Simulation summary

r²SCAN run on Mg2Au5Ga [I4/mmm] finished: ε2^inter(3 eV) = 8.0, ε2^inter(5 eV) = 4.0
r²SCAN+U run on MnTi(SO4)3 [R3c] finished: magnitude of CQ(Ti) = 6.10 MHz, highest nuclear quadrupole resonance frequency of titanium = 1.31 MHz, Vzz(S) = -3.86 ×10²¹ V/m², asymmetry parameter of the electric field gradient at S = 0.34, magnitude of CQ(S) = 6.47 MHz, highest nuclear quadrupole resonance frequency of sulfur = 3.30 MHz
r²SCAN run on YAsSe [P4/nmm] finished: Vzz(Se) = -3.89 ×10²¹ V/m², asymmetry parameter of the electric field gradient at Se = 0.00
r²SCAN run on Y3ScSi2 [Immm] finished: average volume of yttrium atoms by Bader partitioning = 18.5 Å^3, average volume of scandium atoms by Bader partitioning = 17.6 Å^3, average volume of silicon atoms by Bader partitioning = 36.2 Å^3
r²SCAN run on HfZrTiPd4As4 [Pm] finished: elastic constant C46 = -1.9 GPa
r²SCAN+rVV10 run on ErYCl3 [C2/m] finished: me* (DOS) = 2.4 mₑ, CB effective density of states at room temperature = 9.1e+19 cm^-3, spacing of the two lowest CBs = 0.15 eV, hole effective mass = 3.2 mₑ, hole density-of-states effective mass = 6.6 mₑ, hole effective density of states (Nv) at room temperature = 4.3e+20 cm^-3
r²SCAN run on AgPd2O3 [P-3m1] finished: splitting of the top two valence bands = 0.00 eV
r²SCAN run on Ag9Ge2O8I [C2/m] finished: B/G = 6.77, vl = 3.58 km s⁻¹, sound velocity vT (shear mode) = 1.26 km s⁻¹, average sound velocity = 1.43 km s⁻¹, T_Debye = 167 K, κ_min = 0.52 W/(m·K)
r²SCAN run on ZrPd7As2 [I4/mmm] finished: ε2^inter(0.5 eV) = 33, ε2^inter(0.75 eV) = 20, ε2^inter(1 eV) = 19, ε2^inter(1.25 eV) = 15, ε2^inter(1.5 eV) = 26, ε2^inter(2 eV) = 29
r²SCAN+rVV10 run on Cs3Sc3TiS8 [R-3m] finished: calculated band gap = 1.22 eV
r²SCAN+rVV10 run on BaBiS2F [P4/nmm] finished: average volume of barium atoms by Bader partitioning = 23.6 Å^3, average volume of bismuth atoms by Bader partitioning = 24.0 Å^3, average volume of sulfur atoms by Bader partitioning = 30.3 Å^3, average volume of fluorine atoms by Bader partitioning = 14.0 Å^3
r²SCAN+U run on Sr2FeTaO6 [Fm-3m] finished: me* (DOS) = 5.2 mₑ, CB effective density of states at room temperature = 3e+20 cm^-3, energy offset of the next same-spin conduction band = 0.00 eV, hole effective mass = 1.1 mₑ, hole density-of-states effective mass = 2.9 mₑ, hole effective density of states (Nv) at room temperature = 1.2e+20 cm^-3
r²SCAN run on Y2Zr3Ge4 [P21/c] finished: formation energy = -0.98 eV per atom
r²SCAN run on Hf2ZnIn [P4/mmm] finished: average volume per atom = 19.5 Å³ per atom
r²SCAN+rVV10 run on Ba2ZnS3 [Pnma] finished: elastic constant C11 = 95.5 GPa, elastic constant C12 = 23.3 GPa, elastic constant C13 = 31.2 GPa, elastic constant C22 = 82.6 GPa, elastic constant C23 = 36.6 GPa, elastic constant C33 = 88.5 GPa
r²SCAN+rVV10 run on Cs3Sr2UTe6 [C2/m] finished: normalized first moment of the occupied Te 5s projected density of states about the VBM = -9.56 eV, number of electrons in occupied 5p states per Te atom = 4.9, normalized first moment of the occupied Te 5p projected density of states about the VBM = -0.99 eV
r²SCAN run on ScHfZnAl [P4mm] finished: average Bader charge of Sc = 1.35 e, average Bader charge of Hf = 0.86 e, average Bader charge of Zn = -1.14 e, average Bader charge of Al = -1.06 e
r²SCAN run on Remeika phase Sm3Ir4Sn13 finished: D(EF) = 0.34 per eV per atom
r²SCAN run on BaLa2Cu6 [P6/mmm] finished: elastic constant C11 = 91.0 GPa, elastic constant C12 = 62.5 GPa, elastic constant C13 = 44.4 GPa, elastic constant C33 = 70.8 GPa, elastic constant C44 = 17.1 GPa
r²SCAN+rVV10 run on Nb2IrSe6 [C2/m], 193Ir Mössbauer parameters finished: Ir isomer shift δ (vs. Ir metal) = -1.03 mm/s
r²SCAN run on YbCuSb2 [P4/nmm] finished: abs. cross section per particle volume (small sphere in water, 400–700 nm) = 21 μm²/μm³, abs. cross section per particle volume (small sphere in water, 700–1350 nm) = 6.0 μm²/μm³
r²SCAN+rVV10 run on Au2GaAlSe4 [I-4] finished: basal-plane hole effective mass = 0.79 mₑ, hole mass parallel to the c-axis = 0.20 mₑ
r²SCAN run on Mg5PdAu2Sn2 [P4/mbm] finished: number of electrons in occupied 5p states per Sn atom = 3.3, occupied Sn 5p band center relative to the Fermi level = -2.87 eV
r²SCAN run on HfRhCuZn [I-4m2] finished: CIELAB lightness L* = 77, CIE 1976 a* coordinate = 1, CIE b* = 6, C*ab = 6
r²SCAN run on CaPd2Sb [Pnma] finished: number of electrons in occupied 4d states per Pd atom = 9.5, occupied Pd 4d band center relative to the Fermi level = -3.07 eV, number of electrons in occupied 5s states per Sb atom = 1.6, occupied Sb 5s band center relative to the Fermi level = -10.24 eV, number of electrons in occupied 5p states per Sb atom = 3.8, occupied Sb 5p band center relative to the Fermi level = -3.60 eV
r²SCAN run on CuInTiSe3 [P21/m] finished: magnitude of CQ(In) = 73.5 MHz, highest nuclear quadrupole resonance frequency of indium = 12.2 MHz, Vzz(Ti) = -2.44 ×10²¹ V/m², asymmetry parameter of the electric field gradient at Ti = 0.08, magnitude of CQ(Ti) = 14.6 MHz, highest nuclear quadrupole resonance frequency of titanium = 3.12 MHz
r²SCAN run on Ti10BBi6 [P-31m] finished: magnitude of CQ(Bi) = 332 MHz, highest nuclear quadrupole resonance frequency of bismuth = 52.2 MHz
r²SCAN run on LaPdPt4 [P-6m2] finished: magnitude of CQ(Pd) = 120 MHz, highest nuclear quadrupole resonance frequency of palladium = 36.1 MHz
r²SCAN run on RaCu2O2 [I41/amd] finished: calculated band gap = 1.64 eV
r²SCAN run on Li4YNp3Se8 [R-3m] finished: m(Np) = 3.73 μB
r²SCAN+rVV10 run on CH8N10 [P-1] finished: average volume per atom = 9.0 Å³ per atom [experiment: volume 9.55 Å³/atom (173 K, diffraction)]
r²SCAN+U run on CuCm2O4 [I4/mmm] finished: N_3d(EF) of Cu in states/(eV·Cu atom) = 0.24, Cm 6d PDOS at EF (states/eV/Cm atom) = 0.008, Cm 5f PDOS at EF (states/eV/Cm atom) = 0.18, N_2p(EF) of O in states/(eV·O atom) = 0.078